{"compound": "GaAl5P2As4(0 1 0) surface", "space_group": "Cm", "system": "t_film = 12.0 Å", "method": "RPBE", "ionisation energy [eV]": 5.1}
{"compound": "HfOTe(11-20) surface", "space_group": "P3m1", "system": "t_film = 5.3 Å", "method": "GGA-PBEsol", "ionisation energy [eV]": 5.3}
{"compound": "InGa2PAs2(11-20) surface", "space_group": "P3m1", "system": "t_film = 8.2 Å", "method": "GGA-PBE", "ionisation energy [eV]": 5.0}
{"compound": "In2NAs", "space_group": "R3m", "system": "(11-20) surface, 3.9 Å film", "method": "LDA", "ionisation energy [eV]": 5.4}
{"compound": "LiSbSe2(0 1 0) surface", "space_group": "P2_1/m", "system": "t_film = 8.6 Å", "method": "rev-vdW-DF2", "ionisation energy [eV]": 5.3}
{"compound": "delta-GaSe", "space_group": "P63mc", "system": "sheet, 3 layers", "method": "PBE+D4", "ionisation energy [eV]": 5.3, "experiment": "GaSe (P-6m2): ionisation energy 5.4 eV (ultraviolet photoemission in ultrahigh vacuum)"}
{"compound": "GaAl2As3(11-20) surface", "space_group": "P3m1", "system": "t_film = 10.1 Å", "method": "GGA-PBEsol", "ionisation energy [eV]": 5.2}
{"compound": "InGaAlAs3", "space_group": "Imm2", "system": "(010) surface, 8.2 Å film", "method": "GGA-PBE", "ionisation energy [eV]": 4.9}